{"formula": "AlMn3V2", "sg": "P4/mmm", "xc": "r2SCAN-L", "remark": "doubtful: it includes the strain energy of another functional's geometry", "energy of formation [eV/atom]": -0.28}
{"formula": "TiAlV2Pd12", "sg": "I4/mmm", "xc": "r2SCAN-L", "remark": "doubtful: it includes the strain energy of another functional's geometry", "energy of formation [eV/atom]": -0.40}
{"formula": "Zn3Be2Se3Te2", "sg": "R3m", "xc": "TM", "remark": "doubtful: it includes the strain energy of another functional's geometry", "energy of formation [eV/atom]": -0.49}
{"formula": "Pd3Se2", "sg": "R32", "xc": "rev-vdW-DF2", "energy of formation [eV/atom]": -0.21}
{"formula": "Cu2Co5Cr", "sg": "I4/mmm", "xc": "BEEF-vdW", "remark": "doubtful", "energy of formation [eV/atom]": 0.14}
{"formula": "YSc3Sb3Te", "sg": "Immm", "case": "Immm order with 50% unlike pairs", "xc": "r²SCAN", "energy of formation [eV/atom]": -1.25}
{"formula": "NbB", "sg": "Pnma", "xc": "PET-OMat-S (machine-learned potential)", "energy of formation [eV/atom]": -0.76}
{"formula": "GaHf3C", "sg": "Pm-3m", "xc": "RPA@PBEsol", "remark": "doubtful: it includes the strain energy of another functional's geometry", "energy of formation [eV/atom]": -0.48}
{"formula": "CoIrTi6", "sg": "I4/mmm", "xc": "GAM", "remark": "doubtful: it includes the strain energy of another functional's geometry", "energy of formation [eV/atom]": -0.24}
{"formula": "CoHf2", "sg": "I4/mcm", "xc": "DFT-LDA", "remark": "doubtful: it includes the strain energy of another functional's geometry", "energy of formation [eV/atom]": -0.34}
{"formula": "ReMnB8", "sg": "P2/m", "xc": "r²SCAN", "energy of formation [eV/atom]": -0.15}
{"formula": "TaCoPtAl", "sg": "F-43m", "xc": "RPA@PBEsol", "remark": "doubtful: it includes the strain energy of another functional's geometry", "energy of formation [eV/atom]": -0.47}
{"formula": "CaCdO2", "sg": "P4/mmm", "xc": "HSE", "remark": "doubtful: it includes the strain energy of another functional's geometry", "energy of formation [eV/atom]": -2.06}
{"formula": "Li2MoO4", "sg": "Fd-3m", "experiment": "Li2MoO4 (R-3): formation enthalpy = -1520 kJ/mol (298.15 K, National Bureau of Standards evaluation of thermochemical measurements)", "xc": "vdW-DF-C09", "energy of formation [eV/atom]": -2.36}
{"formula": "PbGe2Te3", "sg": "P2_1/m", "xc": "GGA-PBEsol", "energy of formation [eV/atom]": -0.09}
{"formula": "Na4In4As3P", "sg": "P1", "xc": "r²SCAN", "energy of formation [eV/atom]": -0.48}